First-principles data

LiCd2GaS4 (I-4), +4.5% biaxial strain in the (001) plane by DFT-HSE06 => a 5.897 Å, unit-cell edge length c 10.67 Å, crystal density 3.846 g/cc, mean NN distance 2.393 Å, shortest S–X distance (X in the first shell) 2.307 Å, largest S–ligand distance in the first coordination shell 2.606 Å
SOBr2 (P21/c, no. 14), at 1 GPa by rev-vdW-DF2 => a 8.745 Å, b 5.892 Å, unit-cell edge length c 7.599 Å, crystal density 3.569 g/cc, mean NN distance 1.892 Å, average distance from the Br site to its first coordination shell 2.314 Å
Sn2VMo2Te10 (P-3m1, no. 164) by optB86b-vdW => net spin moment 0.08 Bohr magnetons per atom
Cu4Hg2SnGeSe8 (Amm2, no. 38) by MACE-MPA-0 (machine-learned potential) => wavenumber of the lowest-lying optical phonon at the Brillouin zone centre (negative if imaginary) 28.15 1/cm
Cu2GePbP4 (I-4) by DFT-r2SCAN => crystal density 5.428 g/cc, mean NN distance 2.314 Å, a 5.430 Å, unit-cell edge length c 11.01 Å, ⟨d⟩ from the Cu site to its 4 NNs 2.260 Å
As2Sb2Se3Te3 (P2/m, no. 10) by r2SCAN+D3(BJ) => crystal density 5.940 g/cc, mean NN distance 2.728 Å, a 6.980 Å, b 4.040 Å, unit-cell edge length c 10.19 Å, β (conventional cell) 99.80 deg
Mg4HgSe5 (R-3m), on the lattice of Mg4HgS5 by DFT-HSE06 => calculated bandgap energy 1.05 eV
Hg2Cd6S7Se (P3m1, no. 156), -1% biaxial strain in the (11-20) plane by DFT-r2SCAN => strain-induced change in total energy 1.353 meV/atom, average in-plane stress (σxx + σyy)/2 (tensile > 0) -0.721 GPa
TiSSe (Cm, no. 8) by HSE06+D3(BJ) => calculated minimum direct energy gap 0.636 eV
lead aluminate (P21/m, no. 11) by DFT (LDA) (remark: doubtful: it includes the strain energy of another functional's geometry) => E_form -2.73 eV per atom
AgBi2S3F (P21/m, no. 11) by DFT-r2SCAN => E_form -0.74 eV per atom
Cu4ScInAl2S4Se4 (C2), +2% biaxial strain in the (100) plane, other dimensions held by DFT-HSE06 => calculated bandgap energy 2.01 eV
HT-TiPtGe by DFT-PBEsol (remark: doubtful: the average over energy may be far from the value at the Fermi level itself, and can even change the other way) => density of states within about 0.4 eV of the Fermi energy 0.458 states/eV per atom
Mg4La2PtCd (Amm2, no. 38) by DFT (LDA) => calculated bandgap energy 0.00 eV
NaAlSi (P4/nmm), -1% biaxial strain in the (001) plane by DFT-PBEsol => a 4.063 Å, unit-cell edge length c 7.336 Å, crystal density 2.141 g/cc, mean NN distance 2.729 Å, shortest Na–X distance (X in the first shell) 3.085 Å, largest Na–ligand distance in the first coordination shell 3.501 Å; vs experiment: unstrained NaAlSi (P4/nmm): a = 4.135, c = 7.379 Å (diffraction)
Co6Mg3Al2Si (Immm, no. 71), at 1.5 GPa by DFT (LDA) => density of states within about 0.4 eV of the Fermi energy 0.723 states/eV per atom
AgCrF5 (Immm, no. 71), no spin by OFR2 (remark: doubtful: it includes the strain energy of another functional's geometry) => total energy with respect to the ferromagnetically initialized calculation 1082 meV per Cr atom
Mn7Ga (I4/mmm, no. 139) by DFT-PBEsol => K0 239 GPa
CoIn6 (P4/mmm, no. 123) by DFT-PBEsol => V/N 22.6 Å³ per atom
Sr8Ir4Fe3Co (R3m, no. 160) by SevenNet-0 (machine-learned potential) => elastic constant C11 54.25 GPa, elastic constant C12 41.60 GPa, elastic constant C13 0.00 GPa, elastic constant C33 0.16 GPa, elastic constant C44 -0.03 GPa
Ta4Ag (I4/m, no. 87) by BEEF-vdW => V/N 18.4 Å³ per atom
Mn6GaGe (P4/mmm, no. 123) by DFT-PBEsol (remark: not the ground state) => crystal density 8.476 g/cc, mean NN distance 2.497 Å, a 3.724 Å, unit-cell edge length c 6.666 Å, ⟨d⟩ from the Ge site to its 8 NNs 2.495 Å
NaAuI6 (P-1, no. 2) by DFT-HSE06 => calculated bandgap energy 1.53 eV
BaSnV2O8 (P-3m1) by CHGNet 0.3.0 (machine-learned potential) => Voigt–Reuss–Hill shear modulus 13.37 GPa, Young's modulus E in the Hill approximation 36.69 GPa, elastic constant C11 87.90 GPa, elastic constant C12 51.08 GPa, elastic constant C13 27.67 GPa, elastic constant C33 60.31 GPa
Pb2MgZnS4 (Pm, no. 6) by DFT-r2SCAN => V/N 27.4 Å³ per atom
TaTiP (Pnma) by DFT-r2SCAN => crystal density 9.685 g/cc, mean NN distance 2.485 Å, a 6.492 Å, b 3.432 Å, unit-cell edge length c 7.996 Å, ⟨d⟩ from the Ti site to its 12 NNs 2.779 Å
Zr2Pt3S5Se5 (P3m1) by r2SCAN+D3(BJ) => E_form -0.96 eV per atom
Ni2Ag2In5Bi (P3m1), +1.5% biaxial strain in the (0001) plane by DFT-HSE06 => calculated bandgap energy 0.00 eV
CaGeF6 (P-31c, no. 163) by DFT-r2SCAN => median ħω of optical transitions 15.26 eV
Zn2Co2CuO5 (Amm2, no. 38) by DFT-r2SCAN => E_form -0.90 eV per atom
Ag2NiPbO4 (P2/m), on the lattice of Na2NiPbO4 by DFT-PBEsol => net spin moment 0.22 Bohr magnetons per atom
γ-titanium aluminide by DFT-r2SCAN => wavenumber of the lowest-lying optical phonon at the Brillouin zone centre (negative if imaginary) 278.9 1/cm